Calculated properties

Crystal & Space group & Method & Result & measured \\
\hline
rocksalt ZrC & No. 225 & MACE-MPA-0 (machine-learned potential) & shear modulus (Hill average) 187.9 GPa; Young's modulus (Hill average) 459.7 GPa; elastic constant C11 528.3 GPa; elastic constant C12 151.6 GPa; elastic constant C44 187.5 GPa; Poisson's ratio (Hill average) 0.224 & shear modulus 172 GPa (single crystal, 298 K, carbon-deficient, C/Zr 0.94-0.89), Young's modulus 402 GPa (before irradiation), C11 472 GPa (cubic, single crystal, 298 K), C12 98.7 GPa (cubic, single crystal, 298 K), C44 159.3 GPa (single crystal, 298 K, carbon-deficient, ZrC0.89 to ZrC0.94), Poisson's ratio 0.19 (cubic) \\
L12 Ag3Au & Pm-3m & PET-MAD-S 1.6 (machine-learned potential) & shear modulus (Hill average) 29.00 GPa; Young's modulus (Hill average) 78.97 GPa; energy of mixing from Au and Ag in the Fm-3m structure -44.98 meV/atom & - \\
Na1 S1 Se1 Y1 & No. 8 & SevenNet-0 (machine-learned potential) & shear modulus (Hill average) 22.24 GPa; Young's modulus (Hill average) 56.48 GPa; highest zone-centre vibration of the computed cell 240.8 cm⁻¹; energy of mixing from NaYS2 and NaYSe2 in the R-3m structure 4.012 meV/atom; Poisson's ratio (Hill average) 0.270; longitudinal speed of sound in a polycrystal 4.330 km/s & - \\
SnGe4STe4 & Cm & PET-OMat-S (machine-learned potential) & shear modulus (Hill average) 16.69 GPa; Young's modulus (Hill average) 42.25 GPa & - \\
antiferrodistortive SrTiO$_{3}$ & - & LDA & shear modulus (Hill average) 104.8 GPa; Young's modulus (Hill average) 267.2 GPa; elastic constant C11 346.5 GPa; elastic constant C12 101.6 GPa; elastic constant C13 127.5 GPa; elastic constant C33 378.2 GPa & SrTiO3 (Pm-3m): Young's modulus 285 GPa; SrTiO3 (perovskite, Pm-3m): shear modulus 116.78 GPa (298 K, Hill average of single-crystal elastic constants, ultrasonic pulse) \\
F1 N1 Sr2 & No. 166 & SevenNet-l3i5+D3(BJ) (machine-learned potential) & shear modulus (Hill average) 33.45 GPa; Young's modulus (Hill average) 82.85 GPa; elastic constant C11 104.5 GPa; elastic constant C12 31.75 GPa; elastic constant C13 29.60 GPa; elastic constant C33 86.29 GPa & - \\
Co1 Ni1 Pd1 & No. 156 & EAM (force field) & shear modulus (Hill average) 55.81 GPa; Young's modulus (Hill average) 150.0 GPa; elastic constant C11 254.6 GPa; elastic constant C12 122.7 GPa; elastic constant C13 104.6 GPa; elastic constant C33 268.8 GPa & - \\
Be1 Fe1 Ni2 & No. 123 & SevenNet-0 (machine-learned potential) & shear modulus (Hill average) 28.71 GPa; Young's modulus (Hill average) 80.99 GPa; elastic constant C11 203.7 GPa; elastic constant C12 102.2 GPa; elastic constant C13 136.5 GPa; elastic constant C33 208.4 GPa & - \\